DFT results

Crystal; Symmetry; System; Functional; Remark; Result; measured
Sr2TiNbO6; P4/mmm; +1.5% biaxial strain in the (001) plane; LDA; -; electronic density of states near the Fermi level (within about 0.2 eV) 0.202 states/eV per atom; -
L12 Fe₃Ni; Pm3̄m, no. 221; -; PBEsol; -; "electronic density of states near the Fermi level (within about 0.2 eV) 1.415 states/eV per atom; average Fermi velocity 2.595 10⁵ m/s; C44 152.8 GPa; max. atomic spin moment m_s 1.820 μB"; -
PtGe₂; Pnnm, no. 58; -; r2SCAN; -; electronic density of states near the Fermi level (within about 0.2 eV) 0.352 states/eV per atom; -
Ba₂GeMoO₆; P4/mmm, no. 123; -; PBE; -; "electronic density of states near the Fermi level (within about 0.2 eV) 0.243 states/eV per atom; electron spin polarization in an energy window around E_F 24.18 %; G_H 85.75 GPa; Young's modulus E in the Hill approximation 204.6 GPa; C11 264.3 GPa; C12 77.31 GPa"; -
RhAl3; Pm-3m; -; PBEsol; -; "electronic density of states near the Fermi level (within about 0.2 eV) 0.314 states/eV per atom; average Fermi velocity 6.170 10⁵ m/s; G_H 50.24 GPa; Young's modulus E in the Hill approximation 135.2 GPa; C11 213.6 GPa; C12 112.1 GPa"; -
TiRu; Pm3̄m, no. 221; on the lattice of VRu; LDA; -; "electronic density of states near the Fermi level (within about 0.2 eV) 0.264 states/eV per atom; average Fermi velocity 7.596 10⁵ m/s"; -
theta-CuGa₂; -; +0.5% uniaxial strain along [110]; LDA; -; "electronic density of states near the Fermi level (within about 0.2 eV) 0.241 states/eV per atom; average Fermi velocity 11.44 10⁵ m/s; energy relative to the unstrained structure 0.164 meV per atom; tension-positive uniaxial stress 0.719 GPa"; -
K; R3̄m, no. 166; -; PBE+D3(BJ); doubtful: the k-mesh, or the interpolation on it, may be too coarse; "electronic density of states near the Fermi level (within about 0.2 eV) 0.800 states/eV per atom; average Fermi velocity 7.244 10⁵ m/s"; -
BaNb₃O₆; R3m, no. 160; +1% uniaxial strain along [0001]; r2SCAN; -; electronic density of states near the Fermi level (within about 0.2 eV) 0.326 states/eV per atom; -
LiPtF₆; R3̄, no. 148; +0.5% uniaxial strain along [0001]; AM05; -; electronic density of states near the Fermi level (within about 0.2 eV) 0.935 states/eV per atom; -
NdCd; Pm3̄m, no. 221; +2% biaxial strain in the (110) plane; PBEsol; -; "electronic density of states near the Fermi level (within about 0.2 eV) 4.179 states/eV per atom; average Fermi velocity 0.928 10⁵ m/s; electron spin polarization in an energy window around E_F 85.93 %; max. atomic spin moment m_s 3.260 μB; energy relative to the unstrained structure 5.607 meV per atom; average in-plane normal stress (+ tensile, − compressive) 1.690 GPa"; -
CoAg; R3̄m, no. 166; -; LDA; -; "electronic density of states near the Fermi level (within about 0.2 eV) 1.200 states/eV per atom; average Fermi velocity 3.112 10⁵ m/s; electron spin polarization in an energy window around E_F -74.25 %; max. atomic spin moment m_s 1.641 μB"; -
rock salt HfN; -; -; WC; -; electronic density of states near the Fermi level (within about 0.2 eV) 0.300 states/eV per atom; -
Cs₄GaVAs₄; I222, no. 23; -1.2% biaxial strain in the (010) plane; LDA; -; "electronic density of states near the Fermi level (within about 0.2 eV) 0.232 states/eV per atom; max. atomic spin moment m_s 0.125 μB"; -
Hf2Nb3; Fmmm; -0.75% biaxial strain in the (100) plane; PBEsol; -; "electronic density of states near the Fermi level (within about 0.2 eV) 1.482 states/eV per atom; energy relative to the unstrained structure 0.786 meV per atom; average in-plane normal stress (+ tensile, − compressive) -0.952 GPa"; -
Sr₂CrReO₆; Fm3̄m, no. 225; -; rSCAN; doubtful; electronic density of states near the Fermi level (within about 0.2 eV) 0.524 states/eV per atom; -
InSb; Immm; -0.5% biaxial strain in the (100) plane; PBEsol; -; "electronic density of states near the Fermi level (within about 0.2 eV) 0.394 states/eV per atom; average Fermi velocity 12.51 10⁵ m/s; energy relative to the unstrained structure 0.851 meV per atom; average in-plane normal stress (+ tensile, − compressive) -0.623 GPa"; -
ScHf₅; P6̄2m, no. 189; -; PBEsol; -; electronic density of states near the Fermi level (within about 0.2 eV) 0.659 states/eV per atom; -
cubic TiC; -; -; PBE+SOC; -; electronic density of states near the Fermi level (within about 0.2 eV) 0.149 states/eV per atom; -
HfNb2MoSi4; Pmmm; at 10 GPa; PBE; -; electronic density of states near the Fermi level (within about 0.2 eV) 0.526 states/eV per atom; -
Hf₃TaS₆Se₂; -; isolated sheet, +3% biaxial strain in its plane; PBEsol; -; "electronic density of states near the Fermi level (within about 0.2 eV) 0.342 states/eV per atom; energy relative to the unstrained structure 18.29 meV per atom; mean in-plane 2D stress (positive = tensile) 2.619 N/m"; -
Ti₃MoCN₃; Amm2, no. 38; -3% biaxial strain in the (001) plane; r2SCAN; -; electronic density of states near the Fermi level (within about 0.2 eV) 0.279 states/eV per atom; -
B2 TiPt; Pm3̄m, no. 221; at 3 GPa; PW91+SOC; -; "electronic density of states near the Fermi level (within about 0.2 eV) 1.438 states/eV per atom; average Fermi velocity 3.572 10⁵ m/s"; -
D022 NbPd₃; -; -2.4% biaxial strain in the (100) plane; PBE; -; "electronic density of states near the Fermi level (within about 0.2 eV) 0.482 states/eV per atom; average Fermi velocity 4.473 10⁵ m/s; energy relative to the unstrained structure 14.64 meV per atom; average in-plane normal stress (+ tensile, − compressive) -6.602 GPa"; -
TaTiC₂; R3̄m, no. 166; -1.2% uniaxial strain along [1-100]; PBE; -; "electronic density of states near the Fermi level (within about 0.2 eV) 0.302 states/eV per atom; average Fermi velocity 6.642 10⁵ m/s; energy relative to the unstrained structure 2.416 meV per atom; tension-positive uniaxial stress -6.050 GPa"; -
ZnSnS₂; Pmm2, no. 25; -; PW91; -; "electronic density of states near the Fermi level (within about 0.2 eV) 0.177 states/eV per atom; average Fermi velocity 5.850 10⁵ m/s"; -
fcc Cs; -; -; PBE+D3(BJ); -; "electronic density of states near the Fermi level (within about 0.2 eV) 1.102 states/eV per atom; average Fermi velocity 6.291 10⁵ m/s; energy relative to bcc 2.36 meV per atom"; -
Cu₂O; Fm3̄m, no. 225; -; PBEsol; -; "electronic density of states near the Fermi level (within about 0.2 eV) 0.953 states/eV per atom; average Fermi velocity 1.214 10⁵ m/s"; -
VNbO₄; Cmmm, no. 65; -; BLYP; -; "electronic density of states near the Fermi level (within about 0.2 eV) 0.538 states/eV per atom; electron spin polarization in an energy window around E_F 80.97 %; max. atomic spin moment m_s 1.479 μB"; -
BaWO₃; Pm3̄m, no. 221; -; LDA; -; "electronic density of states near the Fermi level (within about 0.2 eV) 0.342 states/eV per atom; G_H 112.8 GPa; Young's modulus E in the Hill approximation 290.5 GPa; C11 441.1 GPa; C12 121.5 GPa; C44 89.09 GPa"; -
LaFeO₃; Pm3̄m, no. 221; -; PBEsol; -; "electronic density of states near the Fermi level (within about 0.2 eV) 0.482 states/eV per atom; electron spin polarization in an energy window around E_F -63.80 %; max. atomic spin moment m_s 2.417 μB"; LaFeO3 (Pnma): ordered moment 4.4 μB (for Fe, at 110 K, by neutron diffraction, on a polycrystal)
L10 PtZn; P4/mmm, no. 123; -; PBE; -; "electronic density of states near the Fermi level (within about 0.2 eV) 0.222 states/eV per atom; average Fermi velocity 11.04 10⁵ m/s"; -